Computed values

According to N12-SX, Lu2S3 [R-3m] (+2% biaxial strain in the (0001) plane) has a computed direct gap Eg,dir of 3.548 eV.
At the MS2 level, Pt2SnS4Se2 [P3m1] shows a median optical excitation energy of 3.207 eV.
According to DFT-r2SCAN, RuNb3 [Cmcm] has a N(E) within ~0.2 eV of EF of 0.577 states/eV per atom.
Experimentally, GeO2 (rutile, P42/mnm) has a band gap of 4.68 eV. At the DFT-HSE06 level, β-cristobalite-type GeO2 [I-42d] shows a computed energy band gap of 5.81 eV.
In experiments on AlCuO2 (R-3m), the bulk modulus is 200 GPa (high-pressure X-ray diffraction). At the rigid-ion Morse (force field) level, AlCuO2 [R3m] shows a bulk elastic modulus of 205 GPa.
According to DFT-HSE06, CdIr7 [Fm-3m] (remark: without LO-TO splitting) has a highest Γ-point phonon frequency of 241 1/cm.
According to DFT-HSE06, Ga3Fe [P4_2/mnm] (-1.5% uniaxial strain along [100]) has a computed energy band gap of 0.98 eV.
According to DFT-r2SCAN, Ti4N2O5 [I4cm] has a direction-averaged hole mass mh (harmonic mean) of 0.780 m_0.
According to r²SCAN+rVV10, HfK2Br5I [I4mm] has a strong optical absorption onset E_onset at 10 μm⁻¹ of 3.370 eV, a reflectance at 589 nm of 12.29 %, a real part of the complex refractive index at 589 nm of 2.080, an optical constant k at λ = 589 nm of 0.000, a real part of the complex refractive index at 193 nm of 2.036 and an optical constant k at λ = 193 nm of 0.551.
According to r²SCAN+D3(BJ), C4H20Cl6Ir2O6 [P-1] (+3% uniaxial strain along [100]) (remark: doubtful) has a me* of 4.16 m_0.
At the DFT-r2SCAN level, Zr3TiSb2As2 [P-6m2] (P3m1 order with 15% unlike pairs) shows a mass density of 6.870 g/cm³, an average distance from each atom to its closest neighbor of 2.716 Å, a unit-cell parameter a of 3.891 Å and a c of 26.35 Å.
According to DFT-r2SCAN, ReUB3 [P6_3/mmc] (+2.4% uniaxial strain along [11-20]) has a N(E) within ~0.2 eV of EF of 0.702 states/eV per atom, a strain energy of 10.33 meV/atom and a longitudinal stress in uniaxial tension (+) or compression (−) of 11.76 GPa.
According to r²SCAN+rVV10, Cd3Mg2S3Se2 [Imm2] (+1% uniaxial strain along [001]) has a computed direct gap Eg,dir of 1.791 eV.
When TiCo2Ga (Fm-3m) is measured, the volume is 12.50 Å³/atom (diffraction). At the PET-OMat-S (machine-learned potential) level, TiCo2Ga [Fm-3m] shows a cell volume per atom of 12.3 Å3/atom.
According to SevenNet-0 (machine-learned potential), Cr4TaTi [F-43m] has a shear modulus (VRH average) of 34.41 GPa, a VRH Young's modulus of 98.29 GPa, an elastic stiffness constant C11 of 268.5 GPa, an elastic stiffness constant C12 of 206.9 GPa, an elastic stiffness constant C44 of 37.07 GPa and a Poisson's ratio (Voigt–Reuss–Hill average) of 0.428.
At the rev-vdW-DF2 level, MnSrCl4 [P2/m] (on the lattice of CaMnCl4) shows a bulk elastic modulus of 28 GPa.